First-principles data

Q: What does DFT-HSE06 give for Te substituting for As (site 3 of 5) in monoclinic Ga2In6As5Sb3 (space group Pm) (1 in every 10 substituted)?
A: The substitution energy is 0.4 eV.

Task: estimate the DFT (LDA) result for a neutral Sb-on-In antisite defect (site 1 of 3) in monoclinic AlGa4In3Sb8 (space group Cm) (pure-element reservoirs, 48-atom supercell) (remark: doubtful: it includes the strain energy of another functional's geometry).
Answer: defect formation energy 1.2 eV

Task: estimate the PET-OMat-S (machine-learned potential) result for orthorhombic NiCoB (space group Fdd2).
Answer: shear modulus (Hill average) 76.59 GPa, Young's modulus (Hill average) 206.3 GPa, Poisson's ratio (Hill average) 0.347, longitudinal speed of sound in a polycrystal 6.571 km/s, transverse speed of sound in a polycrystal 3.182 km/s and elastic Debye temperature 504.5 K

Task: estimate the DFT-PBEsol result for a (010) slab of monoclinic SnGe5 (space group P2_1/m) (4.1 Å slab, dangling bonds saturated with H).
Answer: ionization potential 4.9 eV

Q: What does DFT-PBEsol give for MgCdZn4O6 (space group C2/m)?
A: The volume is 10 Å³ per atom.

Task: estimate the r2SCAN+rVV10 result for tetragonal Al5Ni2TaTi2 (space group P4/mbm).
Answer: density of states within about 0.4 eV of the Fermi level 0.587 states/eV per atom

Q: What does DFT-PBEsol give for a (110) slab of orthorhombic LiSb3O4Cl2 (space group Amm2) (7.5 Å thick)?
A: The theoretical band gap is 2.8 eV.

Task: estimate the TM result for the (010) surface of Ta2W2C3Si (space group C2/m) (6.1 Å film).
Answer: density of states within about 0.2 eV of the Fermi level 0.482 states/eV per atom

Task: estimate the MEAM (force field) result for TiNiAl2 (space group Cmcm) (remark: doubtful: it relaxed to a cell whose proportions differ from the given one's by over 8%).
Answer: shear modulus (Hill average) 65.30 GPa, Young's modulus (Hill average) 170.7 GPa, Poisson's ratio (Hill average) 0.307, longitudinal speed of sound in a polycrystal 7.136 km/s, transverse speed of sound in a polycrystal 3.765 km/s and elastic Debye temperature 514.3 K

Q: What does DFT-r2SCAN give for a neutral O interstitial in FePd8 (space group I4/mmm) (27-atom cell) (remark: doubtful)?
A: The net spin moment of the cell is 18.54 μB.

Q: What does DFT-PBEsol give for a (10-10) slab of hexagonal InPd2Sr (space group P6_3/mmc) (7.9 Å thick)?
A: The theoretical band gap is 0.0 eV.

Q: What does DFT-r2SCAN give for a 2D sheet of rhombohedral Lu2CCl2 (space group R-3m) (1-layer)?
A: The mean electron mass is 0.34 electron masses.

Task: estimate the DFT-HSE06 result for As substituting for Ge in trigonal ordered Si0.5Ge0.25Sn0.25 (space group P-3m1) (1 in every 8 substituted).
Answer: theoretical gap between filled and empty levels 0.000 eV

Task: estimate the HSE06+D3 result for Sn2PtS4Se2 (space group Cm).
Answer: theoretical smallest direct gap 2.202 eV

Task: estimate the DFT-r2SCAN result for a (110) slab of tetragonal In4Hf3 (space group P4/mbm) (14.3 Å thick).
Answer: theoretical band gap 0.0 eV

Task: estimate the DFT-PBEsol result for a neutral Ga vacancy (site 3 of 4) in CuGa5Te8 (space group C2) (42-atom cell, from the pure elements) (remark: doubtful).
Answer: defect formation energy 1.6 eV

As measured, undoped Li3TaO4 (C2/c) has a smallest direct gap of 4.85 eV (diffuse reflectance).
Q: What does GW (G0W0@PBE) give for S substituting for O (site 4 of 4) in β-Li3TaO4 (space group C2/c) (1 in 16)?
A: The theoretical widest gap near the Fermi level is 5.041 eV and the theoretical gap between filled and empty levels is 5.041 eV.

Task: estimate the DFT (LDA) result for a (010) slab of orthorhombic CdCaBaPAs (space group Cmc2_1) (8.6 Å thick).
Answer: ionization potential 2.6 eV

Task: estimate the r2SCAN+rVV10 result for a 2D sheet of monoclinic GaYI4 (space group C2/m) (1-layer).
Answer: hole mass (harmonic mean over directions) 0.625 m_e

Q: What does DFT-HSE06 give for a (100) slab of monoclinic Sn2In3Ag2 (space group C2/m) (8.3 Å thick) (remark: doubtful: it includes the strain energy of another functional's geometry)?
A: The surface energy is 0.4 J/m².

Task: estimate the HSE12s result for a (110) slab of cubic CuAg2Mg (space group Fm-3m) (8.9 Å thick).
Answer: density of states within about 0.2 eV of the Fermi level 0.338 states/eV per atom

Task: estimate the DFT-r2SCAN result for a (10-10) slab of trigonal Cu2RhSc3 (space group P-3m1) (7.8 Å thick).
Answer: work function 3.4 eV

Q: What does DFT-r2SCAN give for a (001) slab of monoclinic Pt2La5 (space group C2/c) (3.6 Å thick)?
A: The mean distance to the nearest neighbour is 2.809 Å, the distance between the film's outermost nuclei is 3.453 Å and the shortest distance between two atoms is 2.743 Å.

Q: What does DFT-r2SCAN give for a neutral Y vacancy defect in cubic Ru4YLa (space group F-43m) (pure-element reservoirs, 24-atom supercell)?
A: The defect formation energy is 2.7 eV.

Q: What does DFT-HSE06 give for monoclinic Al2Ga4P3As3 (space group Pm)?
A: The theoretical widest gap near the Fermi level is 1.933 eV and the theoretical gap between filled and empty levels is 1.933 eV.

Task: estimate the PBEsol+DMFT result for Ru substituting for Hf in HfGeO4 (space group I41/a) (1 in 4).
Answer: largest lasting moment of a d shell in the paramagnet 1.781 μB and largest instantaneous moment of a d shell 2.107 μB

Q: What does DFT-PBEsol give for a neutral Ge vacancy defect (site 3 of 3) in monoclinic NiSrGe2 (space group P2/m) (32-atom host supercell)?
A: The density of states within about 0.4 eV of the Fermi level is 0.525 states/eV per atom.

Task: estimate the DFT-HSE06 result for Si substituting for Al (next to 4 P) in rhombohedral Al3InP3Sb (space group R3m) (1 in every 12 substituted) (remark: doubtful: it includes the strain energy of another functional's geometry).
Answer: substitution energy 2.2 eV

Q: What does DFT-PBEsol give for tetragonal MgKRbH4 (space group I4mm)?
A: The volume is 16 Å³ per atom.

Q: What does DFT-PBEsol give for a (101) slab of tetragonal In4AuRh (space group P4/mmm) (7.4 Å thick) (remark: doubtful)?
A: The density of states within about 0.2 eV of the Fermi level is 0.504 states/eV per atom.

Q: What does r2SCAN+D3(BJ) give for the (100) surface of Pt4Si (space group P4/nmm) (7.9 Å film)?
A: The theoretical band gap is 0.0 eV.

Task: estimate the DFT-r2SCAN result for triclinic Sc4Te4Se (space group P-1).
Answer: lattice constant a 4.060 Å, lattice constant b 7.085 Å, lattice constant c 9.086 Å, density 5.340 g/cm³, mean distance to the nearest neighbour 2.831 Å and mean distance from Te to its 4 nearest neighbours 2.922 Å